compound & space group & method & result & experiment \\
\hline
NaCuPO₄ & P2₁2₁2₁, no. 19 & r²SCAN & bulk elastic modulus 51 GPa & - \\
SrAu₂O₂ & I4₁/amd, no. 141 & r²SCAN & CBM effective mass 0.24 m0 & - \\
AgCu₂PSe₄ & I4̄2m, no. 121 & r²SCAN & occupation n_4d per Ag atom 9.9; occupied Ag 4d band center relative to the valence band maximum -3.85 eV; occupation n_3d per Cu atom 9.8; occupied Cu 3d band center relative to the valence band maximum -2.07 eV; occupation n_3p per P atom 3.0; occupation n_4p per Se atom 4.6 & - \\
Na₂ZnGeS₄ & I4̄, no. 82 & r²SCAN & linear pressure coefficient of E_g 41.4 meV/GPa; calculated derivative of the band gap with respect to ln V -1.30 eV; calculated logarithmic volume derivative of the minimum direct bandgap -1.30 eV; modulus of hydrostatic compression 31.3 GPa & - \\
Hf2MoAl & P4/mmm & r²SCAN & unscreened Drude plasma frequency ħω_p 4.45 eV; lowest principal unscreened plasma frequency 3.92 eV; lowest plasmon energy 17.55 eV; solar absorptance at zero transmittance 46 %; T_vis of a 10 nm film 21 %; spectral extent of optical hyperbolicity 0.00 eV & - \\
La₂Ni₃AuGa₄ & P4̄m2, no. 115 & r²SCAN & lightness (L*) 79; color coordinate a* 3; colour coordinate b* 7; C* 8 & - \\
Sr2Ni3ZnAs4 & P-4m2 & r²SCAN & average Bader volume of Sr 17.2 Å³; average Bader volume of Ni 14.3 Å³; average Bader volume of Zn 14.1 Å³; average Bader volume of As 21.8 Å³ & - \\
MnPd3Au2 & Cmmm & r²SCAN & volume-specific absorption cross-section σ_abs/V of a small sphere in H₂O (400–700 nm) 16 μm²/μm³; volume-specific absorption cross-section σ_abs/V of a small sphere in H₂O (700–1350 nm) 5.7 μm²/μm³ & - \\
Rb₄AgNp₃O₁₂ & Im3̄m, no. 229 & r²SCAN & V/N 16 A^3/atom & - \\
Sc2GaGe & P21/m & r²SCAN & occupation n_4s per Ge atom 1.3; centre of gravity of the occupied Ge 4s states with respect to the Fermi energy -8.80 eV; occupation n_4p per Ge atom 3.2; centre of gravity of the occupied Ge 4p states with respect to the Fermi energy -2.82 eV & - \\
La₂ScCrS₆ & P2₁/c, no. 14 & HSE06 & calculated direct band gap 2.04 eV & - \\
Ti4Mn & I4/m & r²SCAN & stiffness matrix element C16 26.7 GPa & - \\
AuSn2S & R-3m & r²SCAN & bulk elastic modulus 66 GPa & - \\
U₂O₅ (diuranium pentoxide) & C2/c, no. 15 & r2SCAN+U & size of the spin moment per uranium atom with spin-orbit interaction included 0.79 μ_B & - \\
BaZnGe & P6̄m2, no. 187 & r²SCAN & stiffness matrix element C11 100 GPa; stiffness matrix element C12 28.3 GPa; stiffness matrix element C13 16.8 GPa; stiffness matrix element C33 84.1 GPa; stiffness matrix element C44 26.0 GPa & - \\
HfMnB₄ & P6/mmm, no. 191 & r²SCAN & Mn quadrupolar coupling constant C_Q (absolute value) 14.5 MHz; highest pure quadrupole resonance frequency of manganese 4.36 MHz; V_zz at the B nucleus 0.64 ×10²¹ V/m²; EFG asymmetry parameter η at the B site 0.00; B quadrupolar coupling constant C_Q (absolute value) 0.632 MHz; highest pure quadrupole resonance frequency of boron 0.316 MHz & - \\
CrFe₄Pd₁₅ & P4/mmm, no. 123 & r²SCAN & minimum Fe–Pd interatomic distance 2.69 angstrom; nearest-neighbour Pd–Pd distance 2.71 angstrom; minimum Cr–Pd interatomic distance 2.74 angstrom & - \\
Ba₆UO₈ & Fm3̄m, no. 225 & r2SCAN+U & bulk elastic modulus 70 GPa & - \\
WMo3 & P4/mmm & r²SCAN & average Bader volume of W 16.6 Å³; average Bader volume of Mo 15.4 Å³ & - \\
cotunnite-type stannous chloride & Pnma, no. 62 & r2SCAN + SOC & VB spin splitting 0.00 meV; linear-in-k valence-band spin-splitting parameter 0.00 eV Å; SOC-induced conduction-band spin splitting 0.00 meV; spin-splitting coefficient α for conduction electrons 0.00 eV Å & - \\
LaZnSn & P6̄m2, no. 187 & r²SCAN & interband ε_2 at 3 eV 16; interband ε_2 at 5 eV 9.8 & - \\
Ti₂IrAl₃ & P6₃/mmc, no. 194 & r²SCAN & maximum ρλ over the transport axes 28.1 ×10⁻¹⁶ Ω m²; spin polarization of the current 18 % & - \\
C₁₂H₉BrN₂ & P1̄, no. 2 & r2SCAN+rVV10 & calculated direct band gap 1.42 eV & - \\
Fr3CoCl5 & I4/mcm & r2SCAN+U+rVV10 & site-projected magnetic moment of Co 2.57 μ_B & - \\
Al₂TeSeCl₂ & Cm, no. 8 & r2SCAN+rVV10 & energy separation between the two highest valence bands 0.14 eV & - \\
CaAgSb & P6₃mc, no. 186 & r2SCAN+rVV10 & m*_DOS (electrons) 1.2 m0; conduction-band effective DOS at 300 K 3.1e+19 cm^-3; energy distance from the lowest conduction band to the next 0.86 eV; valence-band hole effective mass 0.30 m0; valence band DOS mass 0.51 m0; N_V (300 K) 9.2e+18 cm^-3 & CaAgSb (Pnma): hole mass = 0.5 m_e (polycrystal, 323 K, Seebeck and Hall data) \\
Zr₃PdAl₃Ge₂ & P6̄2m, no. 189 & r²SCAN & ΔE_f -0.7 eV per atom & - \\
Hf₆ZnIn & P4/mmm, no. 123 & r²SCAN & bulk elastic modulus 110 GPa & - \\
TiAt2 & P-3m1 & r2SCAN+rVV10 & ⟨q_Bader⟩(Ti) 1.25 e; ⟨q_Bader⟩(At) -0.63 e & - \\
Ag₂Zn₇Ga₂ & C2/m, no. 12 & r²SCAN & occupation n_4d per Ag atom 9.8; centre of gravity of the occupied Ag 4d states with respect to the Fermi energy -5.80 eV; occupation n_3d per Zn atom 10; centre of gravity of the occupied Zn 3d states with respect to the Fermi energy -7.93 eV; occupation n_4s per Ga atom 1.6; centre of gravity of the occupied Ga 4s states with respect to the Fermi energy -6.68 eV & - \\
AgCuGaF₆ & C2/c, no. 15 & r²SCAN & ΔE_f -2.1 eV per atom & - \\
AgSn(SO₄)₂ & R3̄, no. 148 & r2SCAN shifted to the HSE06 gap & calculated energy difference ΔE (absorption onset minus band gap) 0.25 eV; direct absorption onset at α = 10 μm⁻¹ 1.38 eV; direct-transition absorption coefficient α(589 nm) 0.00 per μm; ideal solar cell efficiency for a 0.5 μm thick absorber with direct absorption only 4.1 % & - \\